{"compound": "VPtSi", "space_group": "F-43m, no. 216", "method": "GGA-PBE", "lattice constant a [Å]": 5.819, "crystallographic density Dx [g/cc]": 9.243, "mean nearest-neighbour (NN) spacing [Å]": 2.519, "shortest interatomic contact [Å]": 2.519}
{"compound": "Al2InP2As", "space_group": "Cm, no. 8", "system": "selenium substituting for phosphorus (site 3 of 4), 25% Se", "method": "GGA-PBE", "lattice constant a [Å]": 21.73, "unit-cell edge length b [Å]": 4.036, "length of lattice vector c [Å]": 7.105, "average nearest-neighbor distance at the 4-coordinate dopant site [Å]": 2.655, "volume change per atom [%]": 3.540}
{"compound": "Pb3ZrTi2O9", "space_group": "Pm, no. 6", "method": "GGA-PBEsol", "lattice constant a [Å]": 5.793, "unit-cell edge length b [Å]": 3.961, "length of lattice vector c [Å]": 8.934, "crystallographic density Dx [g/cc]": 7.998, "mean nearest-neighbour (NN) spacing [Å]": 2.019, "cell angle beta (conventional cell) [deg]": 105.3}
{"compound": "SiGe", "space_group": "Iba2, no. 45", "method": "GGA-PBEsol", "lattice constant a [Å]": 6.769, "unit-cell edge length b [Å]": 6.770, "length of lattice vector c [Å]": 6.770, "crystallographic density Dx [g/cc]": 4.313, "mean nearest-neighbour (NN) spacing [Å]": 2.385, "smallest separation between two non-hydrogen atoms [Å]": 2.372}
{"compound": "Cd5Hg2SeTe6", "space_group": "Imm2, no. 44", "method": "r²SCAN", "lattice constant a [Å]": 4.605, "unit-cell edge length b [Å]": 32.18, "length of lattice vector c [Å]": 6.486}
{"compound": "CuS", "space_group": "P42/mmc, no. 131", "system": "lithium substituting for copper, 1 in 16", "method": "GGA-PBEsol", "lattice constant a [Å]": 3.448, "length of lattice vector c [Å]": 5.932, "average nearest-neighbor distance at the 4-coordinate dopant site [Å]": 2.451, "volume change per atom [%]": 0.930}
{"compound": "rock-salt YBi", "method": "GGA-PBE", "lattice constant a [Å]": 6.334, "experiment": "a = 6.261 Å"}
{"compound": "In4P2AsSb", "space_group": "R3m", "method": "r²SCAN", "lattice constant a [Å]": 4.323, "length of lattice vector c [Å]": 42.52}
{"compound": "Cu4Al3", "space_group": "R-3m", "method": "GGA-PBEsol", "lattice constant a [Å]": 2.676, "length of lattice vector c [Å]": 44.81}
{"compound": "InGaAl2O6", "space_group": "R3, no. 146", "system": "tin substituting for gallium, 1 in 4", "method": "GGA-PBE", "lattice constant a [Å]": 5.121, "length of lattice vector c [Å]": 13.52, "average nearest-neighbor distance at the 6-coordinate dopant site [Å]": 2.174, "volume change per atom [%]": 2.226}
{"compound": "LiZn3SbO6", "space_group": "R-3c, no. 167", "system": "cadmium substituting for lithium, 1 in 4", "method": "GGA-PBEsol", "lattice constant a [Å]": 9.159, "length of lattice vector c [Å]": 10.92, "average nearest-neighbor distance at the 6-coordinate dopant site [Å]": 2.324, "volume change per atom [%]": 3.237}
{"compound": "CdSn5O6", "space_group": "Pmm2, no. 25", "system": "sulfur substituting for oxygen (site 1 of 4), 1 in 12", "method": "r²SCAN+D3(BJ)", "lattice constant a [Å]": 3.496, "unit-cell edge length b [Å]": 12.65, "length of lattice vector c [Å]": 4.843, "average nearest-neighbor distance at the 4-coordinate dopant site [Å]": 2.717, "volume change per atom [%]": 5.275}
{"compound": "Pt4S2Se3Te3", "space_group": "P3m1, no. 156", "system": "phosphorus substituting for tellurium (site 2 of 3), 1 in 9", "method": "PBE+D3(BJ)", "lattice constant a [Å]": 3.818, "length of lattice vector c [Å]": 19.24, "average nearest-neighbor distance at the 3-coordinate dopant site [Å]": 2.374, "volume change per atom [%]": -1.372}
{"compound": "Sc3InN4", "space_group": "C2/m, no. 12", "method": "r²SCAN", "lattice constant a [Å]": 21.09, "unit-cell edge length b [Å]": 3.220, "length of lattice vector c [Å]": 5.576}
{"compound": "Si3As4", "space_group": "P31c, no. 159", "system": "aluminum substituting for silicon (site 2 of 2), 1 in 12", "method": "GGA-PBEsol", "lattice constant a [Å]": 10.13, "length of lattice vector c [Å]": 7.159, "average nearest-neighbor distance at the 4-coordinate dopant site [Å]": 2.470, "volume change per atom [%]": 0.344}
{"compound": "Cr4GaAlC2", "space_group": "P-6m2, no. 187", "system": "cadmium substituting for aluminum, 1 in 4", "method": "GGA-PBEsol", "lattice constant a [Å]": 2.831, "length of lattice vector c [Å]": 12.58, "average nearest-neighbor distance at the 12-coordinate dopant site [Å]": 2.776, "volume change per atom [%]": 1.461}